Compound, Space group, Case, Functional, Remark, top zone-centre optical mode [cm-1], experiment
O10P2TaV, Amm2, -, CHGNet 0.3.0 (machine-learned potential), without LO-TO splitting, 1212, -
Sb2SeTe2, -, "free-standing 2D crystal, +3.6% biaxial strain in its plane", GGA-PBEsol, without LO-TO splitting, 170, -
VSe2, P-3m1, -, PBE+D3(BJ), not the ground state; without LO-TO splitting, 349, -
Ge3Si5, Cmm2, -0.8% uniaxial strain along [010], MACE-MPA-0 (machine-learned potential), without LO-TO splitting, 408, -
Cl6Rb2Ta, Fm-3m, -, GGA-PBE, without LO-TO splitting, 328, -
trigonal tellurium, P3121, -, PET-MAD-S 1.6+D3(BJ) (machine-learned potential), without LO-TO splitting, 135, highest zone-centre phonon 142 cm⁻¹ (Raman)
ordered K0.25Li1.75O, P-43m, -, MACE-MPA-0 (machine-learned potential), without LO-TO splitting, 583, -
antifluorite sodium selenide, Fm-3m, -, GGA-PBE, without LO-TO splitting, 179, -
CdMg5Se6, P3m1, -, GGA-PBEsol, without LO-TO splitting, 319, -
AgPd2Sn, F-43m, -, MACE-MPA-0 (machine-learned potential), without LO-TO splitting, 154, -
fct CoPt, -, -, PET-OMat-S (machine-learned potential), without LO-TO splitting, 206, -
AgGe2In2, I41/amd, -, PET-OMAD-S (machine-learned potential), without LO-TO splitting, 161, -